Calculations on WMo2Cr in Imm2 with optPBE-vdW yield an atomic volume of 15.0 Å^3/atom.
Calculations on Ga2Se3 in Pbcn, No. 60 with DFT (LDA) yield an atomic volume of 20.3 Å^3/atom. Measurements on Ga2Se3 (Cc) find a volume of 24.56 Å³/atom (diffraction).
Calculations on ZrV2S3Se3 in P3m1 with r2SCAN+D3(BJ) yield an atomic volume of 20.3 Å^3/atom.
With vdW-DF3-opt1, we obtain for CaAuO2 in C2/m an atomic volume of 13.8 Å^3/atom.
Calculations on FeCl4 in Cmmm, No. 65 with DFT (LDA) yield an atomic volume of 18.5 Å^3/atom.
Calculations on ScZn2In in P4/mmm, No. 123 with PET-OMat-S (machine-learned potential) yield an atomic volume of 18.8 Å^3/atom.
With DFT (PBEsol), we obtain for Mg2IrCu3 in R-3m, No. 166 an atomic volume of 14.3 Å^3/atom.
With r2SCAN-L, we obtain for MgHgSe2 in Pmn2_1, No. 31 an atomic volume of 25.9 Å^3/atom.
Calculations on SnSb2Se2Te2 in R3m, No. 160 with r2SCAN+rVV10 yield an atomic volume of 29.9 Å^3/atom.
With DFT (r2SCAN), we obtain for HfNb2Mo5 in I4/mmm an atomic volume of 16.7 Å^3/atom.
Calculations on Ta3Nb4 in I4/mmm, No. 139 with DFT (PBEsol) yield an atomic volume of 17.6 Å^3/atom.
With r2SCAN+D3(BJ), we obtain for As2SSe2 in R-3m, No. 166 (+3% biaxial strain in the (0001) plane) an atomic volume of 22.7 Å^3/atom.
With DFT (PBEsol), we obtain for SbRh3 in Pm-3m, No. 221 an atomic volume of 14.9 Å^3/atom.
With DFT (r2SCAN), we obtain for TaTiPd2 in P4mm, No. 99 an atomic volume of 16.0 Å^3/atom.
With rVV10, we obtain for YClBr2 in C2/m, No. 12 an atomic volume of 33.3 Å^3/atom.
Calculations on Y2AuCu3 in P4mm, No. 99 with DFT (r2SCAN) yield an atomic volume of 18.4 Å^3/atom.
With PET-OMat-S (machine-learned potential), we obtain for LaTi2MgC in P4/mmm, No. 123 an atomic volume of 19.7 Å^3/atom.
With r2SCANh, we obtain for In3P2As in C222, No. 21 an atomic volume of 26.4 Å^3/atom.
Calculations on Cd2HgZnSe4 in Cm, No. 8 (+0.8% biaxial strain in the (001) plane) with Stillinger-Weber (force field) yield an atomic volume of 26.7 Å^3/atom.
With MACE-MPA-0 (machine-learned potential), we obtain for Sr2ZnPAs in P21/m an atomic volume of 28.4 Å^3/atom.
With SG4, we obtain for Na2InPS4 in I-42m, No. 121 an atomic volume of 23.9 Å^3/atom.
With hybrid DFT (HSE06), we obtain for ZrTaSi in P4/nmm an atomic volume of 18.1 Å^3/atom.
With PET-OMat-S (machine-learned potential), we obtain for Ni5AuSn6 in R-3, No. 148 an atomic volume of 18.4 Å^3/atom.
Calculations on Ta2Sn in I4/mmm with hybrid DFT (HSE06) yield an atomic volume of 18.9 Å^3/atom.
Calculations on YCoH6 in R-3m, No. 166 with rVV10 yield an atomic volume of 7.5 Å^3/atom.
Calculations on beta-Sn (+1% uniaxial strain along [100]) with r2SCAN+rVV10 yield an atomic volume of 27.3 Å^3/atom. In the lab, unstrained Sn (I41/amd) shows a volume of 27.06 Å³/atom (298 K, diffraction).
Calculations on YScSe2 in R3m, No. 160 with DFT (PBEsol) yield an atomic volume of 21.5 Å^3/atom.
Calculations on Ca2CdCuGa6 in C222, No. 21 with HISS yield an atomic volume of 19.7 Å^3/atom.
Calculations on NaLi2Se9 in Imm2, No. 44 with DFT (r2SCAN) yield an atomic volume of 24.6 Å^3/atom.
Calculations on TaTi3C2N2 in P-6m2, No. 187 with DFT (PBEsol) yield an atomic volume of 9.9 Å^3/atom.
With WC, we obtain for antifluorite Mg2Si (+2.4% uniaxial strain along [001]) an atomic volume of 21.5 Å^3/atom. As measured, unstrained Mg2Si (Fm-3m) has a volume of 21.22 Å³/atom (diffraction).
Calculations on SeO2 in C2/c, No. 15 with optPBE-vdW yield an atomic volume of 16.0 Å^3/atom. When SeO2 (P42/mbc) is measured, the volume is 14.65 Å³/atom (173 K, diffraction).